Calculated properties

According to PBEsol+DMFT, orthorhombic Fe₂AlB₂ (iron aluminum boride) (Cmmm, no. 65) (uniaxial strain ∥ [100]: +3.6%, transverse dimensions constant) has a theoretical band gap of 0.00 eV. In the lab, unstrained Fe2AlB2 (Cmmm) shows a band gap of 0 eV (metallic, no gap).
According to hybrid DFT (HSE06), monoclinic As₅B₂Ga₂Sb (Cm, no. 8) (fixed Ga₂AlB₂As₅ cell) has a theoretical band gap of 0.00 eV.